orthorhombic BaEr$_{2}$CoO$_{5}$ (space group Immm)
functional: GGA-PBEsol
volume: 13.1 Å³/atom
measured: volume 13.67 Å³/atom (diffraction)